Within GGA-PBEsol, BaLaNiSbO₆ (#8) is found to have a cell volume per atom of 13 Å³ per atom.

Within r²SCAN, NbCrMo₆ (#123) is found to have a cell volume per atom of 15 Å³ per atom.

Within r²SCAN+D3(BJ), tin(II) oxide (#31) ((100)-plane biaxial strain: -1%) is found to have a cell volume per atom of 19 Å³ per atom. Experimentally, unstrained SnO (P4/nmm) has a volume of 18.13 Å³/atom (296 K, diffraction).

Within r²SCAN+D3(BJ), Sc₃SnC₂ (#194) is found to have a cell volume per atom of 16 Å³ per atom.

GaAl₃Sb₄ (#215) was studied in SevenNet-0 (machine-learned potential), where its cell volume per atom equals 30 Å³ per atom.

Within HSE06+D3, C₃H₁₂GaN (#160) (at p = 6 GPa) is found to have a cell volume per atom of 7 Å³ per atom. When C3H12GaN (R3m) at ambient pressure is measured, the volume is 9.78 Å³/atom (150 K, diffraction).

Nb₂Se₃ (#11) ((100)-plane biaxial strain: +3.6%) was studied in MACE-MPA-0 (machine-learned potential), where its cell volume per atom equals 22 Å³ per atom. Experiment gives unstrained Nb2Se3 (P21/m) a volume of 20.02 Å³/atom (diffraction).

MnFe₅Pd₂ (#47) was studied in r²SCAN, where its cell volume per atom equals 13 Å³ per atom.